Calculated properties

Crystal; Symmetry; System; Theory; Result; observed
carbonyl sulfide; R3m; -; optPBE-vdW; calculated smallest direct gap 4.771 eV; -
ordered Ga0.875Al0.125N; R3m; -; r²SCAN; calculated smallest direct gap 2.351 eV; -
CsRb2InBr3Cl; Pm; -0.8% biaxial strain in the (001) plane; HSE06; calculated smallest direct gap 4.215 eV; -
I8BrCl3; P1; under biaxial strain of -2.25% in the (100) plane, other dimensions fixed; DD-r2SCANH; calculated smallest direct gap 2.604 eV; -
Ag2CuNbTe4; P-42m; -; HSE06; calculated smallest direct gap 1.995 eV; -
r-boron nitride; R3m; +2% [11-20] uniaxial strain; HSE06; calculated smallest direct gap 6.062 eV; BN (hexagonal layered, P63/mmc): smallest direct gap = 6.36 eV (film, 300 K, photocurrent excitation spectroscopy)
FrK2F3; P-3m1; +1.2% [0001] uniaxial strain; r²SCAN; calculated smallest direct gap 6.051 eV; -
germanium ditelluride; Fdd2; +1.5% (001) biaxial strain; DD-r2SCANH; calculated smallest direct gap 1.589 eV; -
NaHf2N3; P-3m1; under biaxial strain of +1% in the (0001) plane, other dimensions fixed; vdW-DF3-opt2; calculated smallest direct gap 2.559 eV; -
Bi2S2Te; C2/m; [100] axis strained by +1.5%, remaining dimensions unchanged; GLLB-SC; calculated smallest direct gap 2.327 eV; -
germanium dioxide; Ima2; -1% [100] uniaxial strain; HSE06; calculated smallest direct gap 5.850 eV; unstrained GeO2 (rutile, P42/mnm): band gap = 4.68 eV (10 K, optical absorption)
boron trichloride; P63/m; under 2 GPa pressure; DD-r2SCANH; calculated smallest direct gap 8.416 eV; -
ZnPbSn2P3Sb; P1; +1% (100) biaxial strain; HSE06; calculated smallest direct gap 1.139 eV; -
ordered In0.25Al0.75P; P-4m2; under 0.5 GPa pressure; PBE0-1/3; calculated smallest direct gap 3.385 eV; -
aluminum arsenide; -; under biaxial strain of +1% in the (111) plane, other dimensions fixed; DD-r2SCANH; calculated smallest direct gap 2.901 eV; unstrained AlAs (F-43m): smallest direct gap = 3.1 eV (0 K, at zone centre)
GeBiTe3; R-3; -; HSE06+D3(BJ); "calculated smallest direct gap 0.626 eV; hole mass (harmonic mean over directions) 0.207 m_e"; -
stannite-type Cu2HgGeS4; -; under +2.25% shear between [001] and [110]; HSE06; calculated smallest direct gap 1.109 eV; unstrained Cu2HgGeS4 (high-temperature orthorhombic, Pmn21): band gap = 1.6 eV
MgZnO2; C2/m; -; PBEsol; calculated smallest direct gap 2.392 eV; MgZnO2 (alloy, P63mc): band gap = 4.5 eV (film)
CdZn2HgSeTe3; Cm; -1% biaxial strain in the (001) plane; sX-LDA; calculated smallest direct gap 0.913 eV; -
LiAgGa2S4; I-42m; +2.4% (001) biaxial strain; GW (G0W0@r2SCAN); calculated smallest direct gap 2.732 eV; -
MgAg2SiSe4; I-42m; +1.5% [001] uniaxial strain; HSE06; "calculated smallest direct gap 1.832 eV; energy relative to the unstrained cell 0.601 meV/atom; uniaxial stress, positive in tension 0.513 GPa"; -
Lu4N2O3; C2/m; -; r²SCAN; calculated smallest direct gap 2.424 eV; -
TiPt2Se5Te; Cm; on the lattice of ZrPt2Se5Te; r2SCAN+SOC; calculated smallest direct gap 0.283 eV; -
cinnabar-type HgSe; P3221; -; LDA; calculated smallest direct gap 0.636 eV; HgSe (F-43m): band gap = 0.0 eV (zero-gap material)